rhombohedral Ag₃TaSSe₃ (R3m), -1.5% equibiaxial strain in (0001) by r²SCAN → εs 5.3
tetragonal ZrTaSi (P4/nmm) by TM (remark: doubtful) → density of states within about 0.2 eV of the Fermi energy 0.388 states/eV per atom
PtPbF6 (R-3) by r²SCAN0 → calculated electronic band gap 5.40 eV
AgTaNbMo3 (Cmm2) by PET-MAD-S 1.6 (machine-learned potential) → ΔEf 0.14 eV atom⁻¹
tetragonal CaRuNiGa₂ (I4̄m2) by GGA-PBEsol → ΔEf -0.38 eV atom⁻¹
Mg2RhAu4 (I4/mmm) by r²SCAN → a 5.540 Å, unit cell dimension c 8.217 Å, D_calc 12.37 g cm⁻³, nearest-neighbor distance averaged over all atoms 2.770 Å
wurtz-stannite AgCd₂GaSe₄ (Pmn2₁) by MACE-MPA-0 (machine-learned potential) → bulk elastic modulus 42 GPa
PbHg2ZnTe3S (Pmm2) by r²SCAN → average volume per atom 33.7 Å3/atom
orthorhombic Pd₂Cd₅Ag (Cmmm) by r²SCAN → density of states within about 0.2 eV of the Fermi energy 0.304 states/eV per atom
tetragonal ordered Hf₀.₅Ti₀.₅Al (P4/mmm) by SevenNet-0 (machine-learned potential) → ΔEf -0.42 eV atom⁻¹
tetragonal TiTaGe (I4/mmm) by HSE → lowest zone-centre optic mode frequency (negative when imaginary) 124.0 1/cm
AlB2-type NbB2 (P6/mmm) by TM → ΔEf -0.83 eV atom⁻¹ [experiment: formation enthalpy = -255.9 kJ/mol, or -0.8841 eV/atom (298 K, fluorine bomb calorimetry)]